First-principles data

BaMo6S8 (R-3), -1.6% biaxial strain in the (0001) plane | PET-OMat-S (machine-learned potential) | V/N: 19.6 Å^3/atom [experiment: unstrained BaMo6S8 (R-3): volume = 19.54 Å³/atom (177 K, diffraction)]
CoFe$_{2}$Ni (P3m1) | AM05 (remark: doubtful: it includes the strain energy of another functional's geometry) | formation energy from the elements: 0.06 eV per atom
ZnHgSeTe (Pmm2), -0.5% biaxial strain in the (100) plane | PBE+D3 | V/N: 28.4 Å^3/atom
O$_{6}$SnTiZn$_{2}$ (C2/m) | rigid-ion Morse (force field) | polycrystalline shear modulus in the Voigt-Reuss-Hill approximation: 80.80 GPa | aggregate Young's modulus Y (VRH): 205.0 GPa
Na2PtH4 (I4/mmm) | PBE | m$_{e}$*: 0.51 m_0
wurtzite AlSb | PET-OMat-S (machine-learned potential) | polycrystalline shear modulus in the Voigt-Reuss-Hill approximation: 27.84 GPa | aggregate Young's modulus Y (VRH): 69.77 GPa | C11: 87.40 GPa | C12: 31.85 GPa | C13: 22.03 GPa | C33: 97.18 GPa [experiment: AlSb (F-43m): shear modulus = 32.5 GPa (isotropic average), Young's modulus = 83 GPa (polycrystal, 298 K)]
AlW$_{3}$ (R$\bar{3}$m) | BLYP | calculated bandgap: 0.00 eV
Al$_{4}$As$_{3}$P (P3m1) | GW (G₀W₀@PBE) | calculated bandgap: 2.32 eV